Hg-Pt-Al compound HgPt3Al8 in Pm-3m | LDA | incompressibility: 126 GPa
BaAgGa in P4/nmm | PBEsol | near-Fermi-level density of states (DOS, window half-width ≈ 0.2 eV): 0.781 states/eV per atom | polycrystalline shear modulus in the Voigt-Reuss-Hill approximation: 11.53 GPa | isotropic Young's modulus in the Voigt–Reuss–Hill (VRH) scheme: 30.10 GPa | elastic stiffness c11: 58.80 GPa | elastic stiffness c12: 13.73 GPa | elastic stiffness c13: 19.88 GPa
barium gold antimonide BaAuSb in I4_1md | PBEsol | atomic volume: 30.1 A^3/atom [lab value: BaAuSb (P63/mmc): volume 30.23 Å³/atom (diffraction)]
Na2YBiTe4 in P2/m, -1% biaxial strain in the (100) plane | DSH | computed smallest valence-to-conduction band gap at the same k-point: 2.308 eV
Pb4CdS3Se2 in I4mm, on the lattice of Pb4MgS3Se2 | PBEsol (remark: doubtful: the gap is so narrow that the bands may be crossed or inverted) | computed smallest valence-to-conduction band gap at the same k-point: 0.368 eV
ZrSe2 in R-3m | HSE06+D3(BJ) | atomic volume: 24.5 A^3/atom
L12 CrPd3 | SCAN+rVV10 (remark: not the ground state) | atomic volume: 14.4 A^3/atom
Hf4ZnC2P in P-6m2 | MACE-MPA-0 (machine-learned potential) | elastic stiffness c44: 90.81 GPa | ν_VRH: 0.230 | longitudinal wave velocity of the polycrystalline aggregate: 4.642 km s⁻¹ | transverse wave speed cT in a polycrystalline solid: 2.750 km s⁻¹ | Debye temperature from elastic wave velocities: 361.3 K
SrRh2B2N in I4/mmm | PBEsol (remark: without LO-TO splitting) | highest optical phonon frequency at Γ: 1189 1/cm
TiMo in I4/mmm | r²SCAN+SOC | atomic volume: 15.9 A^3/atom
Heusler TiCu2Al, -1.6% (001) biaxial strain | PET-OMat-S (machine-learned potential) | strain energy Es: 2.442 meV per atom | average of the two in-plane principal stresses (tension taken as positive): -1.751 GPa
Lu4NO3 in Pm-3m, using the Sc4NO3 cell parameters | optB86b-vdW | near-Fermi-level density of states (DOS, window half-width ≈ 0.2 eV): 0.219 states/eV per atom
BaCa2Bi2 in P-3m1 | PBEsol+D3(BJ) | total (electronic + ionic) dielectric constant: 14.8
yttrium rhodium fluoride YRhF6 in R-3 | WC | computed bandgap energy: 1.82 eV
ordered In0.75Al0.25As0.25P0.75 in Pmm2 | rev-vdW-DF2 | lowest Γ-point phonon frequency excluding acoustic modes (imaginary reported as negative): 60.22 1/cm
Ba-Ag-In compound BaAgIn2 in R3m | HSE06 | computed bandgap energy: 0.00 eV